DFT-PBE predicts that trigonal GeSi₄Sn in P3m1 (+1.5% uniaxial strain along [1-100], other dimensions held) (remark: doubtful: the gap is so narrow that the bands may be crossed or inverted) has a calculated smallest direct gap of 0.115 eV.

DFT-PBEsol predicts that cubic HLi in Fm-3m (+1.6% uniaxial strain along [111]) has an energy relative to the unstrained cell of 0.415 meV/atom and a uniaxial stress, positive in tension of 1.618 GPa.

DFT-PBE gives tetragonal ordered Hg₀.₇₅Zn₀.₂₅S₀.₅Se₀.₅ in I4/mmm a density of 8.345 g/cm³, a mean distance to the nearest neighbour of 2.671 Å, a lattice constant a of 5.587 Å, a lattice constant c of 11.34 Å and a mean distance from the Hg site to its 6 nearest neighbours of 2.862 Å.

DFT (r2SCAN) predicts that cubic O₆PbSrTi₂ in Fm-3m (+2% uniaxial strain along [001]) has a calculated smallest direct gap of 2.260 eV.

r²SCAN+rVV10 gives trigonal AlIrPt in P3m1 (remark: doubtful: it includes the strain energy of another functional's geometry) a formation energy of -0.6 eV/atom.

Experiment gives CoGe2 (phase not stated) at ambient pressure a band gap of 0 eV (metallic, no gap). DFT-PBEsol predicts that trigonal CoGe₂ in P-3m1 (at 4 GPa) has a calculated band gap of 0.0 eV.

GW (G0W0 from PBE) predicts that Cu2GaScO4 in P-3m1 (on the lattice of Cu2GaAlO4) has a calculated band gap of 2.7 eV.

DFT-PBEsol gives hcp Pd (remark: without LO-TO splitting) a highest zone-center phonon frequency of 224 cm-1.

Measurements on La3Sn (Pm-3m) find a = 5.125 Å (diffraction). DFT-PBEsol predicts that cubic La₃Sn in Pm-3m has a density of 7.355 g/cm³, a mean distance to the nearest neighbour of 3.496 Å, a lattice constant a of 4.944 Å and a mean distance from the La site to its 12 nearest neighbours of 3.496 Å.

rigid-ion Morse (force field) predicts that SnSiO4 in Cmmm (remark: without LO-TO splitting) has a highest zone-center phonon frequency of 939 cm-1.

hybrid DFT (HSE06) gives MgSnNb2O8 in Amm2 a calculated smallest direct gap of 3.427 eV.

DFT (r2SCAN) gives RbSn2AsBr2 in P-6m2 (on the lattice of RbPb2AsBr2) a bulk modulus of 25 GPa.

DFT-PBE predicts that orthorhombic Ge₃HfO₈ in Cmmm has a hole mass (harmonic mean over directions) of 1.653 m_e.

PET-OMAD-S (machine-learned potential) gives rhombohedral ordered Mg₀.₄Cd₀.₂Zn₀.₄O in R3m (+1.5% biaxial strain in the (10-10) plane) a volume of 13 Å³/atom.

DFT (LDA) predicts that L10 GaMn (at 3 GPa) (remark: without LO-TO splitting) has a highest zone-center phonon frequency of 293 cm-1.

DFT-PBEsol gives CoAl3 in Pm-3m (+1.5% uniaxial strain along [111]) (remark: doubtful) a mean transverse strain of -0.435 %.

Measurements on AsGa (F-43m) find a volume of 22.59 Å³/atom (diffraction). GFN1-xTB (tight binding) gives SC16 AsGa a volume of 22 Å³/atom.

PW91 predicts that tetragonal Al₂BaBi₂O₁₂Pb₃ in I4mm (on the lattice of BaPb3Al2Nb2O12) has a calculated band gap of 0.0 eV.

DFT-PBEsol gives tetragonal ordered PbHf₀.₅Zr₀.₅O₃ in P4mm (+2% biaxial strain in the (100) plane, other dimensions held) (remark: doubtful) a hole mass (harmonic mean over directions) of 0.622 m_e.

MACE-MPA-0+D3(BJ) (machine-learned potential) gives BaCaHf2O6 in P4/mmm a volume of 14 Å³/atom.

DFT (LDA) gives CrMnCuGa in P4mm (at 12 GPa) a net magnetic moment of 0.0 μB/atom.

PET-MAD-S 1.6 (machine-learned potential) predicts that tetragonal AsCd₂RbS in I-4m2 (remark: without LO-TO splitting) has a highest zone-center phonon frequency of 316 cm-1.

DFT-PBEsol gives rhombohedral Mn₃O₆Te in R-3 (+0.5% uniaxial strain along [11-20]) a largest spin moment on one atom of 4.431 μB, an energy relative to the unstrained cell of 0.093 meV/atom and a uniaxial stress, positive in tension of 0.577 GPa.

PBE+D3(BJ) gives trigonal ordered W₀.₂₅Mo₀.₇₅SSe in P3m1 a lattice constant a of 3.212 Å, a lattice constant c of 24.85 Å, a density of 6.848 g/cm³, a mean distance to the nearest neighbour of 2.456 Å, a shortest distance from Mo to its first shell of neighbours of 2.405 Å and a longest distance from Mo to its first shell of neighbours of 2.523 Å.